DFT results

ordered Mg0.5Cd0.5S (Cm) was studied in hybrid DFT (HSE06), where its volume equals 24 Å³/atom.
Y4ScSe4 (I4/m) was studied in DFT-PBEsol, where its volume equals 24 Å³/atom.
Within N12, the point defect V_Pd^× in MgLaPd2 (R-3m) (supercell size: 64 atoms) is found to have a density of states within about 0.4 eV of the Fermi level of 0.550 states/eV per atom.
Within HSE06+D3(BJ), VSn2S2Se4 (Cm) (remark: doubtful: it includes the strain energy of another functional's geometry) is found to have a formation energy of -0.5 eV/atom.
Within SG4, the point defect V_Zr^× (13-fold site) in Zr2Nb (P4/nmm) (24-site supercell, μ_Nb at the Nb-rich limit) (remark: doubtful: it includes the strain energy of another functional's geometry) is found to have a formation energy of 3.0 eV.
Within DFT-PBEsol, Ni4AuAgIn6 (P2/m) is found to have a density of states within about 0.4 eV of the Fermi level of 0.460 states/eV per atom.
The (110) surface plane of Sc5CoNi4 (P4/mmm) (slab thickness = 6.6 Å) was studied in HISS, where its density of states within about 0.2 eV of the Fermi level equals 0.332 states/eV per atom, its spin polarisation near the Fermi level equals 12.36 % and its largest spin moment on one atom equals 1.653 μB.
RaWF6 (R-3m) was studied in hybrid DFT (HSE06), where its calculated widest gap near the Fermi level equals 5.637 eV and its calculated gap between filled and empty levels equals 1.567 eV.
Within DFT (r2SCAN), the point defect Cm_Pt^× in CmPt2 (Fd-3m) (24-atom cell, under curium-rich conditions) is found to have a formation energy of 0.5 eV.
Within DFT-PBEsol, the (100) surface plane of TiCoPtGa (I-4m2) (slab thickness = 9.6 Å) is found to have a density of states within about 0.2 eV of the Fermi level of 0.716 states/eV per atom.
Within TM, the point defect C_i^× in ZrPtIn5 (P4/mmm) (supercell size: 28 atoms) is found to have a density of states within about 0.4 eV of the Fermi level of 0.415 states/eV per atom.
The point defect V_Pt^× (next to 6 Ir and 6 Pt) in Ir4Pt5 (I4/mmm) (27-site supercell, μ_Ir at the Ir-rich limit) was studied in PET-MAD-S 1.6 (machine-learned potential), where its formation energy equals 1.2 eV.
sodium lutetium sulfide (NaLuS2) (I41/amd) was studied in hybrid DFT (HSE06), where its volume equals 21 Å³/atom. When NaLuS2 (R-3m) is measured, the volume is 21.69 Å³/atom (300 K, diffraction).
The (11-20) surface plane of Ru2CoCu (P-6m2) (slab thickness = 7.8 Å) was studied in hybrid DFT (HSE06) (remark: doubtful: it includes the strain energy of another functional's geometry), where its surface energy equals 1.7 J/m2.
Within HSE03, the (0001) surface plane of MgCoO3 (R-3) (slab thickness = 13.5 Å) is found to have an ionization potential of 8.8 eV.
Within DFT (LDA), the point defect Mo_V in KVCl6 (F-43m) (1 out of 4) is found to have a net spin moment of the cell of 0.919 μB and a largest spin moment on one atom of 0.335 μB.